Calculated properties

With SevenNet-l3i5 (machine-learned potential), we obtain for a neutral K vacancy in K2RuO2F4 (space group C2/m) (36-atom cell, from the pure elements) a formation energy E_f of 4.33 eV.
With HSE06, we obtain for a (100) film of CuAsSe2 (about 8 Å thick (on the ordered crystal's own axes), with Bi for the outermost As) a computed electronic band gap of 0.83 eV.
With r2SCAN, we obtain for NbSnS2Se2 (space group P-3m1) a mean density of states in a window of roughly ±0.4 eV centred on E_F of 0.303 states/eV per atom.
With HSE06, we obtain for a Ca substitutional on Sr in monoclinic Al₄SrO₇ (space group C2/c, no. 15) (substitution level 1/4) a lattice constant a of 13.04 Å, a unit-cell edge length b of 8.996 Å, a cell parameter along the c axis of 5.524 Å, a mean distance between the dopant and its 7 nearest neighbours of 2.555 Å and a relative change in volume per atom of -1.197 %.
Calculations on a neutral P-site vacancy (site 1 of 3) in monoclinic Ga₈P₃As₅ (space group Cm, no. 8) (32-atom supercell) with HSE06 (remark: doubtful) yield a net spin magnetization integrated over the cell of 0.000 Bohr magnetons and a maximum site-projected spin moment of 0.000 Bohr magnetons.
With r2SCAN, we obtain for VSnS4 (space group P21/c) (remark: doubtful) a softest optical mode frequency at q = 0 (negative if unstable) of 56.85 cm-1.
With r2SCAN+rVV10, we obtain for trigonal TiSi₂C₃ (space group P3m1, no. 156) a formation energy from the elements of -0.26 eV/atom.
Calculations on the (110) surface of MnRhNiAl (space group F-43m) (6.2 Å film) with r2SCAN (remark: doubtful: it includes the strain energy of another functional's geometry) yield a γ_surf of 1.99 J/m2.
Calculations on a Ga substitutional on Ni in O1-NiO₂ (substitution level 1/9) with HSE06+D3(BJ) yield a computed largest energy gap near the Fermi level of 1.834 eV, a computed energy gap between occupied and unoccupied states of 0.000 eV, a net spin magnetization integrated over the cell of 1 Bohr magnetons and a maximum site-projected spin moment of 0.180 Bohr magnetons.
With r2SCAN, we obtain for monoclinic SnGaAg₄Au₄ (space group C2, no. 5) a mean density of states in a window of roughly ±0.4 eV centred on E_F of 0.266 states/eV per atom and a mixing energy relative to Au₂Ag₂Ga and Au₂Ag₂Sn in the C2/c structure of 6.644 meV per atom.
Calculations on a Ge substitutional on In (5-fold site) in tetragonal In₃Cs (space group I4̄m2, no. 119) (Ge doping level: 5.56%) with PBEsol yield a mean density of states in a window of roughly ±0.4 eV centred on E_F of 0.312 states/eV per atom.
With rVV10, we obtain for a neutral S vacancy (next to 3 Hf) in HfPt2S2Se4 (space group P3m1) (36-atom cell, from the pure elements) a formation energy E_f of 4.37 eV.
With PBEsol, we obtain for the (001) face of monoclinic AlVO₃ (space group P2₁/m, no. 11) (14.0 Å thick layer) (remark: not the ground state) a maximum site-projected spin moment of 1.650 Bohr magnetons.
With HSE06, we obtain for the (110) face of orthorhombic Hg₂CdTe₃ (space group F222, no. 22) (7.5 Å thick layer) a computed electronic band gap of 0.00 eV.
With r2SCAN, we obtain for CrWMn2Rh12 (space group I4/mmm) a mean density of states in a window of roughly ±0.4 eV centred on E_F of 0.965 states/eV per atom, an electron spin polarization in an energy window around E_F of 24.91 %, a maximum site-projected spin moment of 3.820 Bohr magnetons and a mixing energy relative to CrMnRh₆ and WMnRh₆ in the P4/mmm structure of 1.176 meV per atom.
Calculations on an As substitutional on Ge (next to 5 Ge, 2 Mo and 3 W) in orthorhombic Mo₄WGe₁₀ (space group Fmmm, no. 69) (substitution level 1/30) with r2SCAN yield a mean density of states in a window of roughly ±0.4 eV centred on E_F of 0.218 states/eV per atom.
Calculations on Au4GaSnSb2 (space group I4/mmm) with PBEsol yield a mean density of states in a window of roughly ±0.4 eV centred on E_F of 0.451 states/eV per atom.
With HSE06, we obtain for a neutral Cd-on-Pb antisite in monoclinic Cd₃PbS₄ (space group Pm, no. 6) (32-atom cell, chemical potentials of the pure elements) (remark: doubtful: it includes the strain energy of another functional's geometry) a formation energy E_f of -0.89 eV.
With HSE06, we obtain for the (100) face of orthorhombic Si₂CSn (space group Fmm2, no. 42) (5.5 Å thick layer) a conduction band minimum below the vacuum level of 4.32 eV.
With N12, we obtain for the (110) face of tetragonal Al₄Ni₅Zr (space group P4/mmm, no. 123) (6.1 Å thick layer) (remark: doubtful: it includes the strain energy of another functional's geometry) a γ_surf of 1.90 J/m2.
Calculations on a Sb substitutional on Ge in trigonal Al₃CuMg₃Ge₂ (space group P31m, no. 157) (substitution level 1/6) with r2SCAN yield a lattice constant a of 6.745 Å, a cell parameter along the c axis of 4.041 Å, a mean distance between the dopant and its 9 nearest neighbours of 2.909 Å and a relative change in volume per atom of 2.703 %.
Calculations on the (10-10) surface of BaRuV2O8 (space group P-3m1) (9.5 Å film) with r2SCAN yield a work function of 4.64 eV.
Calculations on the (100) surface of Ta4FeCo (space group I422) (12.1 Å film) with r2SCAN yield an avg. NN distance r_NN of 2.514 Å, a film thickness t from the outermost nuclear positions of 10.58 Å and a minimum nearest-neighbour distance of 2.403 Å.
With r2SCAN, we obtain for the (010) face of marcasite-type OsTe₂ (16.0 Å thick layer) an E_vac − E_VBM of 4.84 eV.
Calculations on a sheet of InSbSe (space group Pm) (1 layer) with r2SCAN+rVV10 yield a m_e* of 0.23 mₑ.
Calculations on the (100) face of monoclinic SnNb₂Hf (space group P2₁/m, no. 11) (12.7 Å thick layer) with HSE06 yield a computed electronic band gap of 0.00 eV.
Calculations on Fe substituting for Rh in Hf3RhCu2Al3 (space group P31m) (1 in 6) with r2SCAN+rVV10 yield an energy of substitution of 2.17 eV.
With HSE06, we obtain for a Se substitutional on Te in trigonal Cd₂Mg₂S₃Te (space group P3m1, no. 156) (substitution level 1/4) a computed largest energy gap near the Fermi level of 1.300 eV and a computed energy gap between occupied and unoccupied states of 1.300 eV.
With r2SCAN+D3(BJ), we obtain for rhombohedral Sb₈Te₃ (space group R3̄m, no. 166) a lattice constant a of 4.311 Å and a cell parameter along the c axis of 64.53 Å. In the lab, Sb8Te3 (R-3m) shows a = 4.271, c = 63.896 Å (powder, 90 K, diffraction).
Calculations on a Zn substitutional on Al (site 1 of 2) in monoclinic Al₂Ga₄N₃P₃ (space group P2, no. 3) (substitution level 1/8) with optB86b-vdW yield a computed energy gap between occupied and unoccupied states of 0.000 eV.
Calculations on a neutral Ru-site vacancy (next to 8 Ti) in tetragonal GaRu₃Ti₂ (space group P4/mmm, no. 123) (24-atom cell, chemical potentials of the pure elements) with BEEF-vdW (remark: doubtful: it includes the strain energy of another functional's geometry) yield a formation energy E_f of 3.04 eV.
With vdW-DF3-opt1, we obtain for SrCaRh2Ge2 (space group P4mm) a C33 of 58.51 GPa, a C44 of 33.74 GPa and a ν_VRH of 0.242.